Simulation summary

Task: estimate the PET-OMat-S (machine-learned potential) result for ScBN2 (C2/m, monoclinic) (uniaxial [100] strain of -2%).
Answer: V/N 9.3 Å³/atom

Q: What does PET-OMat-S (machine-learned potential) give for NaMnO2 (P2/c) (+0.75% uniaxial strain along [001])?
A: The V/N is 11.4 Å³/atom.
Experiment gives unstrained NaMnO2 (C2/m) a volume of 10.70 Å³/atom (diffraction).

Q: What does DFT (PBEsol) give for the Au-Hg compound AuHg4 (I4/m, tetragonal) (remark: doubtful: it relaxed to a cell whose proportions differ from the given one's by over 8%)?
A: The V/N is 21.9 Å³/atom.

Task: estimate the DFT (PBEsol) result for the Zr-Fe-Cu compound Zr3Fe2Cu (Cmmm, orthorhombic).
Answer: V/N 15.8 Å³/atom

Q: What does DFT (PBEsol) give for BaSb (P-6m2)?
A: The V/N is 41.5 Å³/atom.

Q: What does r2SCAN meta-GGA give for Cd2Hg4S3Se3 (Cm, monoclinic) (-0.8% biaxial strain parallel to (100))?
A: The V/N is 27.5 Å³/atom.

Task: estimate the GAM result for LaMoN3 (P21/m) (+1% biaxial strain in the (001) plane).
Answer: V/N 17.4 Å³/atom

Q: What does DFT (PBEsol) give for Cu7Pb (Fm-3m)?
A: The V/N is 13.1 Å³/atom.

Q: What does MACE-MPA-0 (machine-learned potential) give for the Pt-Ni-Cu-Al compound PtNiCu3Al5 (P4mm, tetragonal)?
A: The V/N is 13.2 Å³/atom.

Task: estimate the AM05 result for the La-Rh-Fe-Bi compound La2Rh4FeBi3 (P-4m2, tetragonal) (remark: not the ground state).
Answer: V/N 21.4 Å³/atom

Q: What does r2SCAN meta-GGA give for U2IrC2 (I4/mmm) (remark: doubtful)?
A: The V/N is 15.3 Å³/atom.
Measurements on it find a volume of 15.12 Å³/atom (diffraction).

Q: What does PET-OMat-S (machine-learned potential) give for fergusonite LuTaO4 (C2/c, monoclinic) (-1% biaxial strain parallel to (100))?
A: The V/N is 11.8 Å³/atom.
In the lab, unstrained LuTaO4 (P2/c) shows a volume of 11.92 Å³/atom (diffraction).

Q: What does PET-OMat-S (machine-learned potential) give for the Fe-Au compound FeAu (R-3m, rhombohedral)?
A: The V/N is 15.3 Å³/atom.

Task: estimate the DFT (PBEsol) result for BaSrB2F10 (Imm2, orthorhombic).
Answer: V/N 12.9 Å³/atom

Task: estimate the HSE06 hybrid DFT result for Lu2O2Se (P-3m1, trigonal).
Answer: V/N 16.3 Å³/atom

Q: What does r2SCAN meta-GGA give for TiMoSi6C8 (R3m) (at 5 GPa)?
A: The V/N is 10.7 Å³/atom.

Task: estimate the r2SCAN+rVV10 result for Nb4Mo3Co2 (P-3m1).
Answer: V/N 15.7 Å³/atom

Task: estimate the r2SCAN meta-GGA result for the Ba-Ga-Sn compound Ba5Ga5Sn (P-6m2, hexagonal) (+3.6% biaxial strain parallel to (0001)).
Answer: V/N 32.3 Å³/atom

Q: What does DFT (PBEsol) give for Cr2AlN (P63/mmc)?
A: The V/N is 10.7 Å³/atom.

Q: What does PET-MAD-S 1.6 (machine-learned potential) give for Hf5ZrSe8 (P1) (-0.5% uniaxial strain along [001])?
A: The V/N is 22.0 Å³/atom.

Task: estimate the r2SCAN+rVV10 result for HgP2 (R3m).
Answer: V/N 22.8 Å³/atom

Q: What does r2SCAN meta-GGA give for InCuS2 (indium copper sulfide) (R-3m, rhombohedral)?
A: The V/N is 22.8 Å³/atom.
Measurements on InCuS2 (I-42d) find a volume of 21.20 Å³/atom (diffraction).

Task: estimate the DFT (PBEsol) result for Heusler Co2FeGe (Fm-3m, cubic).
Answer: V/N 11.3 Å³/atom

Q: What does DFT (PBEsol) give for SC16 GaAs (uniaxial [110] strain of -1%)?
A: The V/N is 20.7 Å³/atom.
In the lab, unstrained GaAs (F-43m) shows a volume of 22.59 Å³/atom (diffraction).

Task: estimate the DFT (PBEsol) result for the Ti-Co-Pt compound Ti3Co4Pt (R-3m, rhombohedral).
Answer: V/N 12.4 Å³/atom

Q: What does HSE06 hybrid DFT give for MgCd2HgS4 (magnesium cadmium mercury sulfide) (I-42m, tetragonal)?
A: The V/N is 24.9 Å³/atom.

Task: estimate the DFT (PBEsol) result for KCd2F5 (potassium cadmium fluoride) (Immm, orthorhombic).
Answer: V/N 14.6 Å³/atom

Q: What does r2SCAN meta-GGA give for zeta-Mn2N (Pbcn, orthorhombic)?
A: The V/N is 10.0 Å³/atom.

Q: What does SCAN+rVV10 give for GaBN2 (P-4m2, tetragonal)?
A: The V/N is 8.3 Å³/atom.

Task: estimate the vdW-DF-cx result for FePt2Pd (Pmmm).
Answer: V/N 14.3 Å³/atom

Q: What does DFT (PBEsol) give for B19 WIr (uniaxial [001] strain of +2.4%)?
A: The V/N is 14.9 Å³/atom.
In the lab, unstrained WIr (Pmma) shows a volume of 14.78 Å³/atom (diffraction).

Task: estimate the DFT (PBEsol) result for W2Mo2CrN5 (P3m1).
Answer: V/N 9.6 Å³/atom